Simulation summary

- anatase-type zirconium oxide: DFT (LDA) (remark: without LO-TO splitting) highest zone-center phonon 641 cm⁻¹; vs measured: ZrO2 (monoclinic, P21/c): highest zone-centre phonon 753 cm⁻¹ (powder, Raman spectroscopy)
- WMoIr2Co4 (Amm2): DFT-PBEsol longest distance from Ir to its first shell of neighbours 2.711 Å
- orthorhombic CrMoO6 (Amm2, No. 38), on the lattice of WMoO6: rev-vdW-DF2 (remark: doubtful) calculated band gap 0.00 eV
- rhombohedral Au2In3Ag (R3m, No. 160): PET-OMAD-S (machine-learned potential) lowest optical phonon at the zone centre (negative if imaginary) 26.88 cm⁻¹
- MgCd3O4 (P3m1), -1% uniaxial strain along [0001]: HSE06@PBE calculated band gap 1.45 eV
- tetragonal Fe2Co5 (I4/mmm, No. 139), -1.5% biaxial strain in the (001) plane, other dimensions held: DFT (LDA) (remark: doubtful) magnetic moment 0.28 μB per atom
- trigonal CsRbBr2 (P-3m1, No. 164): DFT-PBE formation energy -1.84 eV per atom
- hexagonal MoPb2 (P6_222, No. 180): optB88-vdW lowest optical phonon at the zone centre (negative if imaginary) 42.65 cm⁻¹
- monoclinic bismuth(I) bromide (C2/m, No. 12): r2SCAN+D3(BJ) mean distance from the Br site to its 2 nearest neighbours 2.919 Å
- 8H-carborundum, started as P63mc (form 1): DFT-r2SCAN calculated smallest direct gap 3.296 eV; vs measured: SiC (3C, F-43m): smallest direct gap 6.0 eV (298 K)
- trigonal BiInGa2O6 (P-3m1, No. 164): DFT-PBEsol hole mass (harmonic mean over directions) 1.998 m_e
- orthorhombic copper iron tin sulfide (Fmm2, No. 42), +0.5% uniaxial strain along [100]: DFT (LDA) magnetic moment 0.23 μB per atom
- trigonal Te (P3121), +0.75% biaxial strain in the (0001) plane: PBE+D3(BJ) lattice constant a 4.347 Å, lattice constant c 5.933 Å, density 6.546 g/cm³, mean distance to the nearest neighbour 2.912 Å, shortest distance from Te to its first shell of neighbours 2.912 Å, longest distance from Te to its first shell of neighbours 2.912 Å; vs measured: unstrained Te (A8, P3121): density 6.23 g/cm³ (X-ray); unstrained Te (selenium type, hexagonal, P3121): a = 4.457, c = 5.929 Å
- LiCH3Se3 (Pna21): PBE+D3(BJ) formation energy -0.02 eV per atom
- Ga3Se2S, free-standing 2D crystal, +3% biaxial strain in its plane: HSE06@PBE electron affinity 4.24 eV
- AgAu2Bi (F-43m): DFT-PBE density of states within about 0.2 eV of the Fermi level 0.402 states/eV per atom, mean Fermi velocity 9.986 10⁵ m/s
- Rb2Ca2Cl5Br (Cmmm), on the lattice of Cs2Ca2Cl5Br: rev-vdW-DF2 (remark: without LO-TO splitting) highest zone-center phonon 267 cm⁻¹
- rhombohedral PbZnS2 (R3m, No. 160): LDA (VWN) calculated band gap 0.64 eV
- orthorhombic Nb3WO8 (Immm, No. 71), -1.5% uniaxial strain along [010]: DFT-PBEsol longest distance from Nb to its first shell of neighbours 2.078 Å, mean transverse strain 0.343 %
- tetragonal ScSi2TaO8 (I-4m2, No. 119): MACE-MPA-0+D3(BJ) (machine-learned potential) elastic constant C44 91.46 GPa, Poisson's ratio (Hill average) 0.301, longitudinal speed of sound in a polycrystal 8.038 km/s, transverse speed of sound in a polycrystal 4.291 km/s, elastic Debye temperature 650.0 K
- CuPt-ordered GaAlAs2 (R3m), +2% biaxial strain in the (0001) plane: DFT-PBE strain normal to the (0001) plane -0.863 %
- α-niobium subcarbide (Pnma, No. 62), +2.25% biaxial strain in the (001) plane: DFT-PBEsol volume 14.1 Å³ per atom
- ZrHfGeN (R3m): DFT-PBEsol density of states within about 0.2 eV of the Fermi level 0.413 states/eV per atom, mean Fermi velocity 6.063 10⁵ m/s
- alpha-stannous oxide (P4/nmm, No. 129), -0.75% biaxial strain in the (001) plane: PBE+D3(BJ) lattice constant a 3.808 Å, lattice constant c 4.782 Å, density 6.451 g/cm³, mean distance to the nearest neighbour 2.234 Å, shortest distance from O to its first shell of neighbours 2.234 Å, longest distance from O to its first shell of neighbours 2.234 Å; vs measured: unstrained SnO (romarchite, P4/nmm): a = 3.79, c = 4.83 Å; unstrained SnO (tetragonal, P4/nmm): density 6.446 g/cm³ (273 K)